GLLB-SC gives 4H-stannic selenide (space group P63mc, #186) a hole eff. mass (directional harmonic avg.) of 0.500 mₑ.

r²SCAN predicts that C2 Cd1 N4 Zn1 (space group P-3m1, #164) (superlattice with 3/3 periodicity) (remark: doubtful) has a hole eff. mass (directional harmonic avg.) of 0.740 mₑ.

LDA predicts that Nb1 Ti1 (space group P-3m1, #164) (superlattice with 2/2 periodicity) has a calculated band-gap energy of 0.00 eV.

r²SCAN gives Ba1 Ca2 O1 Sn1 (space group P4/mmm, #123) a formation energy per atom of -1.64 eV atom⁻¹.

r²SCAN predicts that Co2 Ir2 Rh1 (space group P4/m, #83) (superlattice with 1/1 periodicity) has an atomic volume of 13.0 Å³ per atom.

PBEsol predicts that Al1 Sc1 Te3 (space group Pmm2, #25) (superlattice with 2/2 periodicity) has an electron effective mass of 2.15 mₑ.

BLYP gives Bi2 Ge1 Hg1 (space group I-42d, #122) a DOS within ~0.4 eV of EF of 0.241 states/eV per atom.

HSE06 gives Co1 Mo1 Ti2 (space group P4/mmm, #123) a total magnetic moment per atom of 0.08 Bohr magnetons per atom.

r²SCAN gives D019 Ni3Sn a length of lattice vector a of 5.251 Å, a c lattice constant of 4.211 Å, a density of 9.735 g/cm3, an average nearest-neighbor distance ⟨dNN⟩ of 2.541 Å and a Ni–neighbour distance averaged over the 12 closest atoms of 2.604 Å. As measured, it has a = 5.296 Å (hexagonal Ni3Sn, powder XRD).

r²SCAN predicts that RbK2Cu3P2 (space group R-3m) has a formation energy per atom of -0.42 eV atom⁻¹.

PBEsol predicts that As1 Se1 U1 (space group P4/nmm, #129) has a density of 10.38 g/cm3, an average nearest-neighbor distance ⟨dNN⟩ of 2.829 Å, a length of lattice vector a of 3.918 Å, a c lattice constant of 8.169 Å and an As–neighbour distance averaged over the 8 closest atoms of 2.881 Å. In experiments on it, the density is 9.831 g/cm³ (PbFCl type, X-ray diffraction) and a = 3.962, c = 8.422 Å (ZrSiS type).

SCAN predicts that Zr2Nb2AlGa (space group P4mm) (1 + 1 superlattice) has a DOS within ~0.4 eV of EF of 0.817 states/eV per atom.

PBEsol gives Al4 Ni1 Pt1 (space group P4/mmm, #123) (superlattice with 1/1 periodicity) a bulk elastic modulus of 129 GPa.

optB88-vdW+SOC predicts that Co1 Ni1 Pt4 (space group P4/nmm, #129) has a DOS within ~0.4 eV of EF of 1.281 states/eV per atom, a maximum local spin moment of 1.856 μB and a max. abs. orbital moment on a single atom of 0.058 μB.

HSE06 gives F1 Mo1 Se2 (space group R-3m, #166) a calculated band-gap energy of 0.00 eV.

RPA@r2SCAN predicts that silver thioaluminate (AgAlS2) (space group P3m1, #156) has a formation energy per atom of -0.97 eV atom⁻¹.